titanium dioxide(B) by r2SCAN (remark: without LO-TO splitting) → highest phonon wavenumber at q = 0 (without LO–TO splitting) 851 cm^-1; vs measured: TiO2 (C2/m): highest zone-centre phonon 857 cm⁻¹ (nanostructure, Raman spectroscopy)
tetragonal ordered Zr0.5Ti0.5GeSb (P4mm) by PET-MAD-S 1.6 (machine-learned potential) → heat of formation -0.54 eV/atom
monoclinic ordered Ba1.5Sr0.5PbS4 (C2) by HSE06 → shear sound speed (polycrystalline) 1.781 km/s, elastic Debye temperature θ_D 189.4 K
orthorhombic V-Al-Zn compound V6AlZn (Amm2) by HISS → calculated E_g 0.00 eV
CuGa3Bi2Te2 (P-4m2) by PBEsol (remark: doubtful) → κ_L along the c axis at room temperature 5.867 W/m-K
cubic KTO (Pm-3m), uniaxial [111] strain of +2% by HSE06 → atomic volume 12.8 Å³/atom; vs measured: unstrained KTaO3 (Pm-3m): volume 12.69 Å³/atom (298 K, diffraction)
Pb2Cd3STe4 (R3m) by PBEsol (remark: doubtful: two programs disagree under PBEsol) → orientationally averaged effective hole mass (harmonic average) 1.684 m_0
HfInTe2 (R-3m), on the lattice of HfInSe2 by HSE06 → electronic DOS in a window of about ±0.2 eV centered on the Fermi energy 0.376 states/eV per atom, ⟨v_F⟩ 7.886 10⁵ m/s
SrPtSi3 (I4mm) by OFR2 → electronic DOS in a window of about ±0.2 eV centered on the Fermi energy 0.306 states/eV per atom
tetragonal lanthanum cadmium silicide LaCdSi (I4_1md) by PBEsol → single-crystal elastic constant C33 154.2 GPa, single-crystal elastic constant C44 46.74 GPa, Poisson's ratio (Voigt–Reuss–Hill average) 0.245, polycrystalline longitudinal elastic wave velocity v_l 4.666 km/s, shear sound speed (polycrystalline) 2.712 km/s, elastic Debye temperature θ_D 309.4 K
monoclinic ordered In0.75Ga0.25P0.25Sb0.75 (Pm), sheared by +1.5% between the [001] and [010] axes by PBEsol → lowest Γ-point phonon frequency excluding acoustic modes (imaginary reported as negative) 25.64 cm^-1
tetragonal V-Co compound V2Co3 (I4/mmm), P = 4 GPa by PBEsol+SOC → calculated E_g 0.00 eV
orthorhombic BaSbP (Cmmm), P = 4.5 GPa by PBEsol → atomic volume 26.9 Å³/atom
orthorhombic cesium lead bromide by r2SCAN-L (remark: doubtful: it includes the strain energy of another functional's geometry) → heat of formation -1.58 eV/atom
orthorhombic ZnHg2SSe2 (Cmc2_1) by PET-OMat-S (machine-learned potential) → G_VRH 17.65 GPa, polycrystalline Young's modulus (Hill) 47.24 GPa, Poisson's ratio (Voigt–Reuss–Hill average) 0.338, polycrystalline longitudinal elastic wave velocity v_l 3.266 km/s, shear sound speed (polycrystalline) 1.614 km/s, elastic Debye temperature θ_D 180.2 K
tetragonal Rh-Cu-Al compound RhCu2Al (P4mm) by optB88-vdW → electronic DOS in a window of about ±0.2 eV centered on the Fermi energy 0.386 states/eV per atom, ⟨v_F⟩ 4.957 10⁵ m/s
monoclinic ordered K1.5Na1.5H2F (Cm) by PBEsol → polycrystalline longitudinal elastic wave velocity v_l 4.576 km/s, shear sound speed (polycrystalline) 2.769 km/s, elastic Debye temperature θ_D 353.0 K
tetragonal ordered Ta0.5Nb0.5W0.5Mo0.5 (I4/mmm) by OFR2 → atomic volume 16.5 Å³/atom
hcp hafnium, biaxially strained by +0.5% in the (10-10) plane by PBEsol → intrinsic resistivity at 300 K 30.3 uOhm cm; vs measured: unstrained Hf (hcp, P63/mmc): resistivity 33.7 μΩ cm (298 K, commercially pure, 0.2-3% Zr)
trigonal potassium copper oxide KCu3O2 (P-3m1) by r2SCAN (remark: without LO-TO splitting) → highest phonon wavenumber at q = 0 (without LO–TO splitting) 642 cm^-1
BaSiN2 (I-42d), +2.4% biaxial strain in the (110) plane, other dimensions held by HSE06 (remark: without LO-TO splitting) → highest phonon wavenumber at q = 0 (without LO–TO splitting) 962 cm^-1
cubic hafnium carbide Hf2C (Fd-3m) by r2SCAN → atomic volume 16.4 Å³/atom
HfSe2 (Pnma) by PBEsol (remark: without LO-TO splitting) → highest phonon wavenumber at q = 0 (without LO–TO splitting) 231 cm^-1
delafossite LaCuO2, biaxially strained by -1.2% in the (0001) plane by HSE06 (remark: without LO-TO splitting) → highest phonon wavenumber at q = 0 (without LO–TO splitting) 646 cm^-1; vs measured: unstrained LaCuO2 (3-layer polytype, R-3m): highest zone-centre phonon 652 cm⁻¹ (powder, Raman)